Calculated properties

crystal  space group  system  method  remark  result  observed
PtCo2Fe  C2/m  Ni_Co defect, Ni doping level: 5.56%  DFT-LDA  -  DOS near EF (about ±0.4 eV) 1.188 states/eV per atom; spin polarisation in the vicinity of the Fermi level -32.55 %; net μ_spin per cell 52.95 Bohr magnetons; largest atomic spin magnetic moment 2.406 Bohr magnetons  -
3R-tungsten disulfide  -  atomically thin sheet, 1-layer slab  DFT (PBE)  -  E_vac − E_VBM 5.68 eV  WS2 (R3m): ionisation energy 5.74 eV (film, 1 layer)
CuInSTe  R3m  (11-20) surface, 8.4 Å film  rSCAN  -  E_vac − E_VBM 5.03 eV  -
InAlP2  P3m1  neutral Al-on-P antisite (next to 4 Al), 32-atom cell  DFT (PBE)  -  avg. 1NN radial relaxation around the defect (+ outward, − inward) 0.157 Å; max. displacement of host atoms 0.164 Å  -
(11-20)-oriented RuMgN2 surface  R3m  slab thickness = 8.2 Å  DFT (PBEsol)  doubtful: it includes the strain energy of another functional's geometry  surface energy per unit area 0.71 J m-2  -
Hf4Ti3IrSi8  Pm  -  optB88-vdW  -  DOS near EF (about ±0.4 eV) 0.452 states/eV per atom  -
AlAg  P2/m  Pd_Ag defect (next to 10 Ag and 2 Al), 1 in every 16 substituted  DFT (PBE)  -  substitutional energy -0.67 eV  -
NbW3Te4Se4  -  sheet  DFT (PBEsol)  -  enthalpy of formation -0.39 eV/atom  -
NiFe  Pmma  (001) surface, 17.2 Å film  EAM (force field)  -  surface energy per unit area 1.57 J m-2  -
Al2AgNiRu  I4mm  Pd_Ru defect, 1 in every 5 substituted  AM05  -  DOS near EF (about ±0.4 eV) 0.420 states/eV per atom  -
Ga2AlAs3  Imm2  Si substituting for Ga, 1 in 10  SevenNet-0 (machine-learned potential)  -  substitutional energy 0.69 eV  -
GeSb2Se4  R3m  sheet, 1 layer  HSE06 hybrid DFT  doubtful  E_vac − E_VBM 5.97 eV  -
K2Na3Cl5  I4/mmm  -  r2SCAN meta-GGA  -  electron effective mass 0.43 mₑ  -
pyrite-type SiP2  Pa-3  -  r2SCAN meta-GGA  -  DOS near EF (about ±0.4 eV) 0.104 states/eV per atom  -
Sn5Ge5H4  -  atomically thin sheet  DFT (PBE)  -  calculated band-gap energy 0.33 eV  -
WTaSi4  Cmmm  V_W× defect, relative to the pure elements, supercell of 36 atoms  MACE-MPA-0 (machine-learned potential)  -  ΔEf 3.19 eV  -
(0001)-oriented hcp copper surface  P63/mmc  slab thickness = 10.5 Å  DFT (PBE)  -  nearest-neighbor distance averaged over all atoms 2.570 Å; vertical distance between the film's topmost and bottommost nuclei 8.384 Å; minimum nearest-neighbour distance 2.569 Å  -
(11-20)-oriented CdPbTe2 surface  R-3m  slab thickness = 9.0 Å  DFT (PBE)  -  calculated minimum direct band gap 1.235 eV  -
(110)-oriented TiZrSi4 surface  F222  slab thickness = 8.6 Å  DFT-LDA  -  E_vac − EF 4.20 eV  -
PdSn  Pnma  (100) surface, 9.3 Å film  DFT (PBE)  -  E_vac − EF 4.26 eV  -
Zr4S4Te3Se  -  sheet  DFT (PBEsol)  doubtful  E_vac − EF 4.97 eV  -
3R-MoS2  R3m  neutral S vacancy (site 1 of 2), under +1.5% of biaxial strain in the (0001) plane, 36-atom cell, Mo-rich  DFT (PBEsol)  doubtful: it includes the strain energy of another functional's geometry  ΔEf 1.74 eV  -
B2 NiAl  Pm-3m  (110) surface, 8.1 Å film  DFT (PBEsol)  -  surface energy per unit area 1.82 J m-2  -
IrLiCs2C6N6  Fm-3m  K_Cs defect, 1 in every 4 substituted  DFT (PBEsol)  -  substitutional energy 0.56 eV  -